CoRh3Ca2 (R-3m) / optB88-vdW (remark: doubtful: it includes the strain energy of another functional's geometry) / formation energy from the elements: -0.43 eV/atom
Na4CsH5 (C2/m) / PET-MAD-S 1.6 (machine-learned potential) / Voigt–Reuss–Hill shear modulus: 12.90 GPa / VRH Young's modulus: 29.51 GPa / highest zone-center phonon frequency of the computed cell: 960.2 cm^-1 / polycrystalline Poisson's ratio ν (Hill average): 0.144 / speed of sound (longitudinal, polycrystalline): 3.820 km/s / polycrystalline shear wave velocity: 2.463 km/s
Mg2SiO4 (Fd-3m), -3% uniaxial strain along [111] / PET-MAD-S 1.6 (machine-learned potential) / mean atomic volume: 9.2 Å3/atom [experiment: unstrained Mg2SiO4 (Fd-3m): volume = 9.36 Å³/atom (diffraction)]
MgScPdIn (F-43m) / LDA / DOS near EF (about ±0.2 eV): 0.506 states/eV per atom / mean carrier speed at the Fermi energy: 5.885 10⁵ m/s
TiLi2F6 (P-31m) / DD-PBE0 / calculated minimum direct energy gap: 9.294 eV
Pb4KCs3O6 (R3) / LDA / formation energy from the elements: -1.49 eV/atom
NbMo7 (P4/mmm) / PBEsol / mean atomic volume: 15.6 Å3/atom
C2N2 (Pbca), pressure: 4 GPa / MACE-MPA-0+D3(BJ) (machine-learned potential) (remark: doubtful: it relaxed to a cell whose proportions differ from the given one's by over 8%; without LO-TO splitting) / ω_max(Γ): 2429 cm^-1 [experiment: C2N2 (Pbca) at ambient pressure: highest zone-centre phonon = 2340 cm⁻¹ (20 K, Raman spectroscopy)]
Au2ScHgSi2 (P-6m2) / r2SCAN (remark: without LO-TO splitting) / ω_max(Γ): 330 cm^-1
ZnBeSTe (R3m), +1.6% axial strain along [0001] at fixed cross-section / PBEsol / calculated minimum direct energy gap: 0.780 eV
ZnPb5S5Te (Cm) / PET-OMat-S (machine-learned potential) / bulk elastic modulus: 28 GPa
Heusler Rh2CuSn (Fm-3m) / PET-OMAD-S (machine-learned potential) (remark: without LO-TO splitting) / ω_max(Γ): 206 cm^-1
ZrMnCoGe (F-43m), -3% biaxial strain in the (001) plane / r2SCAN+rVV10 / mean atomic volume: 12.9 Å3/atom
AlPt3Hf2 (R-3m) / r2SCAN+D3(BJ) / mean atomic volume: 16.6 Å3/atom
Ba2Ca3Bi2O2 (P-4m2) / PBEsol / effective mass of electrons: 0.14 m0
ZnNiSi (P42/mmc) / SevenNet-0 (machine-learned potential) / formation energy from the elements: -0.24 eV/atom
Cs2Ni4Se3S (Amm2) / GAM / formation energy from the elements: -0.32 eV/atom
CuCN (P6mm), with the lattice vectors of AuCN / HSE06+D3 / average nearest-neighbour interatomic distance: 1.427 Å / mean bond length between the Cu site and its 2 nearest neighbours: 1.952 Å
Mn2Sr2OSe2F2 (I4/mmm), pressure: 12 GPa / HSE06 / mean atomic volume: 15.8 Å3/atom
AuPdRhZr (Pmmm) / r2SCAN / softest optical mode frequency at q = 0 (negative if unstable): 113.4 cm^-1
Ti4PtZn (P4/mmm) / LDA / DOS near EF (about ±0.2 eV): 0.742 states/eV per atom
CsH2I (Pmmn) / WC / effective mass of electrons: 1.09 m0
HfZr3V4Ge4 (I4mm) / AM05 (remark: doubtful: it includes the strain energy of another functional's geometry) / mixing energy relative to HfVGe and ZrVGe in the P4/nmm structure: 0.549 meV/atom
Ti2Hf2O (P4/mmm) / HSE06 / DOS near EF (about ±0.2 eV): 0.503 states/eV per atom
Ga5PAs3Sb (R3m), +2.25% [11-20] uniaxial strain / GFN1-xTB (tight binding) / strain energy per atom: 2.621 meV/atom / σ (uniaxial, tension positive): 1.552 GPa
BiSeBr (P21/m) / HSE06+D3 / calculated minimum direct energy gap: 2.312 eV [experiment: BiSeBr (Pnma): smallest direct gap = 1.54 eV (film, room-temperature photoluminescence peak)]
SnZnCuBa (R3m), with the lattice vectors of BaCuZnAl / PBEsol / DOS near EF (about ±0.2 eV): 0.599 states/eV per atom / mean carrier speed at the Fermi energy: 4.316 10⁵ m/s
ZnBaO2 (P3121) / SevenNet-l3i5 (machine-learned potential) / mean atomic volume: 17.6 Å3/atom [experiment: volume = 17.00 Å³/atom (diffraction)]
In2RhY (Cmcm) / r2SCAN / a: 4.382 Å / b-axis lattice constant: 10.18 Å / lattice constant c: 7.765 Å / crystal density: 8.086 g/cm3 / average nearest-neighbour interatomic distance: 2.777 Å / minimum first-shell coordination distance d_min of Y: 2.873 Å
AgLi4Cl5 (R3m) / PBE0-1/3 / calculated minimum direct energy gap: 5.689 eV
Cu2TaW (P-6m2), with the lattice vectors of TiTaCu2 / rev-vdW-DF2 / DOS near EF (about ±0.2 eV): 0.724 states/eV per atom / mean carrier speed at the Fermi energy: 4.349 10⁵ m/s
AlGaScN3 (Imm2), +1.5% [010] uniaxial strain / PBEsol / softest optical mode frequency at q = 0 (negative if unstable): 71.06 cm^-1